Computed values

Formula  Symmetry  System  Method  Remark  Result  observed
CdHgS2  R3m  +0.5% uniaxial strain along [11-20]  GGA-PBE  without LO-TO splitting  top optical phonon 273 cm-1  -
WTaS2Se2  P3m1  -  PBE+D3(BJ)  -  density 8.415 g/cm³; mean distance to the nearest neighbour 2.489 Å; lattice constant a 3.291 Å; lattice constant c 24.69 Å; mean distance from the Ta site to its 6 nearest neighbours 2.490 Å  -
InGaSSe  R3m  +3% [11-20] uniaxial strain  LDA  -  mean electron mass 0.09 m_e  -
Ba2ZrTiO6  Amm2  shear strain of +1.12% between the [010] and [100] directions  CHGNet 0.3.0 (machine-learned potential)  -  energy relative to the unstrained cell 0.356 meV/atom; shear stress 0.711 GPa  -
HgSe  P3221  -  GGA-PBE  -  calculated band gap 1.19 eV  HgSe (F-43m): band gap 0.0 eV (zero-gap material)
LiTaO3  Cmcm  -  HSE06@PBE  -  calculated band gap 5.53 eV  LiTaO3 (R3c): band gap 4.7 eV
TaMnFe4  P-6m2  -  GGA-PBEsol  -  density 10.49 g/cm³; mean distance to the nearest neighbour 2.448 Å; lattice constant a 4.682 Å; lattice constant c 7.656 Å; mean distance from the Ta site to its 16 nearest neighbours 2.779 Å  -
ScSnSe2I  I-4m2  -  GGA-PBE  -  calculated band gap 0.71 eV  -
Cs2YAgF6  Fm-3m  +4.5% (110) biaxial strain, out-of-plane dimension fixed  r²SCAN  -  energy relative to the unstrained cell 20.68 meV/atom; mean in-plane stress, positive in tension 3.302 GPa  -
Fe4S3Te  P4mm  +1% biaxial strain parallel to (001)  PBE+D3(BJ)  -  density of states within about 0.2 eV of the Fermi level 0.625 states/eV per atom; spin polarisation near the Fermi level -3.20 %; largest spin moment on one atom 0.067 μB; energy relative to the unstrained cell 2.045 meV/atom; mean in-plane stress, positive in tension 1.964 GPa  -
antifluorite Rb2Se  Fm-3m  -  LAK  -  lowest optical phonon at the zone centre (negative if imaginary) 78.25 cm⁻¹  -
Ta3SbO10  Pmm2  -  PET-OMat-S (machine-learned potential)  -  volume 12.8 Å³/atom  -
TiSi2O6  C222  at 4 GPa  GGA-PBE  -  volume 15.6 Å³/atom  -
TaMoSe4  P-6m2  -  r2SCAN+D3(BJ)  -  energy of formation -0.83 eV/atom  -
layered α-LiAlO2  -  +1% biaxial strain parallel to (0001)  WC  without LO-TO splitting  top optical phonon 711 cm-1  -
Heusler MnNi2Sb  Fm-3m  -  LDA  -  net moment 0.90 μB/atom  saturation moment per atom 0.88 μB (L21, spontaneous magnetisation at 4.2 or 5 K)
EuZnW2O8  P2/c  -  PBE+U  -  net moment 0.58 μB/atom  -
MgZnO2  R-3m  +2% biaxial strain parallel to (0001)  WC  -  mean electron mass 0.24 m_e  -
Mo2S3Se  -  isolated sheet, uniaxial strain of -0.75% parallel to the shortest primitive vector  r²SCAN  -  lattice constant a 3.193 Å; lattice constant b 5.577 Å; mean distance to the nearest neighbour 2.422 Å; height between the outermost atoms 3.265 Å; shortest distance from Mo to its first shell of neighbours 2.400 Å; longest distance from Mo to its first shell of neighbours 2.534 Å  -
Mg2SnO3  Immm  -  SevenNet-l3i5 (machine-learned potential)  -  energy of formation -1.91 eV/atom  -
InB2N3  R32  -  r2SCAN+rVV10  -  density of states within about 0.4 eV of the Fermi level 0.255 states/eV per atom  -
CrTiCN  Cm  ε = +3.6% along [010], all other strain components zero  LAK  -  density of states within about 0.4 eV of the Fermi level 0.091 states/eV per atom; largest spin moment on one atom 2.630 μB; energy relative to the unstrained cell 20.08 meV/atom; uniaxial stress, positive in tension 17.52 GPa  -
zinc blende GaSb  F-43m  -  GGA-PBE  -  bulk modulus 43 GPa  bulk modulus 56.9 GPa (zincblende, elastic constants)
SnPb2S3  Immm  +4.5% (001) biaxial strain, out-of-plane dimension fixed  GGA-PBEsol  -  mean distance to the nearest neighbour 2.972 Å; shortest distance from Pb to its first shell of neighbours 2.993 Å; longest distance from Pb to its first shell of neighbours 3.057 Å  -
Ga4TeSe3  P3m1  ε = -2.25% along [1-100], all other strain components zero  PET-OMAD-S+D3(BJ) (machine-learned potential)  -  energy relative to the unstrained cell 3.483 meV/atom; uniaxial stress, positive in tension -2.121 GPa  -
rutile NiF2  P42/mnm  +1.6% [110] uniaxial strain  PET-OMat-S (machine-learned potential)  -  volume 11.6 Å³/atom  unstrained NiF2 (P42/mnm): volume 11.11 Å³/atom (diffraction)
Mg3Zn2O5  R-3m  -  GGA-PBEsol  -  energy of formation -2.22 eV/atom  -
CaHgBr3  R3c  -  r²SCAN  -  density of states within about 0.2 eV of the Fermi level 0.523 states/eV per atom  -
NaLiSe2  P3m1  -  HSEsol  -  calculated smallest direct gap 1.214 eV  -
Sb2S3  -  isolated sheet, under an in-plane biaxial strain of +0.5%  PET-OMat-S (machine-learned potential)  -  energy relative to the unstrained cell 0.337 meV/atom; mean in-plane stress, positive in tension 0.399 N/m  -
AlB2N3  R32  at 2 GPa  r2SCAN+rVV10  -  hole mass (harmonic mean over directions) 0.855 m_e  -
NaPt3C  P6/mmm  -  GGA-PBEsol  doubtful: it includes the strain energy of another functional's geometry  energy of formation 0.07 eV/atom  -